Calculated properties

## UB4 [P4/mbm]
r²SCAN results
bulk modulus: 184 GPa
experiment: bulk modulus 194.2 GPa (polycrystal, resonant ultrasound)

## Na5Gd4Si4O16F [I-4]
r²SCAN results
bulk modulus: 111 GPa

## CaMn(SeO4)2 [I-4m2]
r2SCAN+U results
bulk modulus: 82 GPa

## ScPtAl4Ge2 [R-3m]
r²SCAN results
bulk modulus: 97 GPa